Calculated properties

Within r2SCAN+U, GaFeLa$_{2}$O$_{6}$ (space group P2$_{1}$/c) is found to have a volume of 12.1 Å³/atom.
Hf3NiC (space group Cmcm) was studied in r²SCAN, where its volume equals 16.0 Å³/atom.
Within r²SCAN, TbNaO$_{2}$ (space group I4$_{1}$/amd) is found to have a volume of 13.8 Å³/atom.
Within r²SCAN, Sn$_{2}$Ge$_{2}$O$_{7}$ (space group C2) is found to have a volume of 13.1 Å³/atom.
Ni$_{12}$Co$_{17}$ (space group I$\bar{4}$3m) was studied in r²SCAN, where its volume equals 10.8 Å³/atom.
Nb$_{2}$BC (space group Cmcm) was studied in r2SCAN+rVV10, where its volume equals 11.5 Å³/atom.
Within r²SCAN, Na3CrF6 (space group P21/c) is found to have a volume of 12.1 Å³/atom. Experiment gives Na3CrF6 (P21/c) a volume of 12.39 Å³/atom (diffraction).
Within BEEF-vdW, In$_{4}$Au$_{2}$La (space group Pnma) is found to have a volume of 24.9 Å³/atom. In the lab, it shows a volume of 22.74 Å³/atom (293 K, diffraction).
Within r²SCAN, double perovskite CaSr$_{2}$TeO$_{6}$ is found to have a volume of 13.9 Å³/atom. As measured, it has a volume of 13.91 Å³/atom (diffraction).
Li$_{3}$BN$_{2}$ (space group P4$_{2}$/mnm) was studied in r2SCAN+rVV10, where its volume equals 9.2 Å³/atom. When Li3BN2 (P42/mnm) is measured, the volume is 9.45 Å³/atom (diffraction).
Al$_{2}$GeTe (space group P$\bar{4}$m2) was studied in r²SCAN, where its volume equals 26.7 Å³/atom.
zinc-blende CdS was studied in r2SCANh, where its volume equals 25.3 Å³/atom. Experimentally, it has a volume of 24.81 Å³/atom (diffraction).
Within HSE06, YAg$_{4}$Ir$_{3}$S$_{8}$O$_{32}$ (space group C2/m) is found to have a volume of 13.7 Å³/atom.
Within r2SCAN+rVV10, AgSi$_{2}$P$_{3}$ (space group Cc) is found to have a volume of 19.2 Å³/atom.
spinel In$_{2}$MgS$_{4}$ was studied in r2SCAN+rVV10, where its volume equals 22.3 Å³/atom. Experiment gives it a volume of 21.80 Å³/atom (diffraction).
Within r²SCAN, HfSi$_{2}$O$_{6}$ (space group C2/c) is found to have a volume of 12.7 Å³/atom.